Computed values

r2SCAN predicts that a two-dimensional (2D) nanosheet of OsKOCl4 (C2/m) (2L) has a N(E) within ~0.2 eV of EF of 0.580 states/eV per atom. DD-r2SCANH gives the point defect Mn_Hf in orthorhombic HfSrO3 (Pnma) (1 of 8 replaced) a theoretical widest gap in the density of states around EF of 4.087 eV, a theoretical HOMO-LUMO gap of 4.087 eV, a net spin magnetisation per cell of 3 μB and a maximum local spin moment of 2.862 μB. When HfSrO3 (Pnma) is measured, the band gap is 6.1 eV (film, spectroscopic ellipsometry). HSE06 predicts that Rb4K4Ag4As3P (Cm) has a theoretical band gap Eg of 1.77 eV. BEEF-vdW gives a film with its surfaces parallel to the (001) planes of Ti-Pt-Au compound TiPtAu (thickness ≈ 8 Å, indices referred to the ordered cell, Zn substituted for the outermost Au) a work function Φ of 4.45 eV. LDA predicts that the point defect Si_In (site 1 of 2) in ordered In0.5Ga0.125Al0.375Sb (R3m) (1 of 8 replaced) (remark: doubtful: it includes the strain energy of another functional's geometry) has an energy of substitution of 1.17 eV. r2SCAN+SOC predicts that the point defect v_Pd⁰ in palladium telluride (PdTe2) (Pnma) (24-atom simulation cell, Te-rich chemical potentials) (remark: doubtful: it includes the strain energy of another functional's geometry) has an E_f of 0.57 eV. SevenNet-l3i5 (machine-learned potential) gives the (10-10) surface plane of rubidium thallium iodide (RbTlI2) (R-3m) (t_film = 4.3 Å) a surface energy γ of 0.11 J/m². PBEsol gives magnesium copper phosphide (MgCuP) (F-43m) an E_f of -0.38 eV/atom. HSE06 predicts that the point defect v_Se⁰ (site 2 of 3) in lanthanum yttrium selenide (LaY4Se5) (R-3m) (30-atom cell, μi = μi(pure element)) (remark: doubtful: it includes the strain energy of another functional's geometry) has an E_f of 4.13 eV. HSE06 gives the point defect Sb_Ge⁰ in Sr5Ge2Sb (Fmmm) (32-atom cell, μi = μi(pure element)) (remark: doubtful: it includes the strain energy of another functional's geometry) an E_f of -0.73 eV. optB88-vdW gives the point defect C_i⁰ in Ir-Ga compound Ir7Ga (Fm-3m) (32-atom simulation cell, Ga-rich chemical potentials) (remark: doubtful: it includes the strain energy of another functional's geometry) an E_f of 2.96 eV. r2SCAN gives SrIrSi (P213) a N(E) within ~0.4 eV of EF of 0.557 states/eV per atom. PET-OMAD-S (machine-learned potential) gives Y2PtAg (P4/mmm) (remark: without LO-TO splitting) a highest-frequency Γ mode without LO–TO splitting of 182 cm^-1. PET-MAD-S 1.6 (machine-learned potential) predicts that the W-Mo compound W4Mo5 (I4/mmm) has an E_f of -0.01 eV/atom. SevenNet-l3i5 (machine-learned potential) gives Nb4B2SnSe (Amm2) an average volume per atom of 16.1 A^3/atom. PBEsol gives the point defect C_i⁰ in calcium tantalum germanide (CaTaGe) (P4/nmm) (24-atom cell, μi = μi(pure element)) an E_f of -0.49 eV. HSE06 gives the (100) surface plane of ruthenium aluminum boride (Ru3Al2B2) (Cmmm) (t_film = 6.0 Å) (remark: doubtful: it includes the strain energy of another functional's geometry) a surface energy γ of 2.78 J/m². HSE12 predicts that a film with its surfaces parallel to the (10-10) planes of Yb-Zn-Pb compound YbZnPb (approx. thickness 8 Å, Li instead of the outermost Zn) (remark: doubtful) has a N(E) within ~0.2 eV of EF of 0.493 states/eV per atom. SevenNet-0 (machine-learned potential) predicts that the point defect Cl_Br in CaHSBr (P63mc) (1 of 18 replaced) has an energy of substitution of -0.34 eV. r2SCAN predicts that titanium niobium germanide (TiNb2Ge6) (C222) has a Debye temperature from elastic wave velocities of 502.4 K. PBEsol gives the Ti-Mo compound TiMo2 (I4/mmm) an elastic tensor component C13 of 127.4 GPa, an elastic tensor component C33 of 348.2 GPa, an elastic tensor component C44 of 74.34 GPa, a Poisson's ratio (Hill) of 0.304, a polycrystalline P-wave velocity of 6.237 km/s and a polycrystalline transverse sound velocity of 3.308 km/s. HSE06 predicts that the (100) surface of EuCuGa3 (I4mm) (4.2 Å film) (remark: not the ground state) has a work function Φ of 4.06 eV. PBEsol gives the (110) surface plane of Bi-Pd compound Bi2Pd (Fm-3m) (t_film = 7.2 Å) a N(E) within ~0.2 eV of EF of 0.478 states/eV per atom. HSE12s predicts that a neutral Ni-on-Sc antisite (6-fold site) in Sc3Ni4P4 (C2/m) (33-atom cell) has a N(E) within ~0.4 eV of EF of 0.271 states/eV per atom.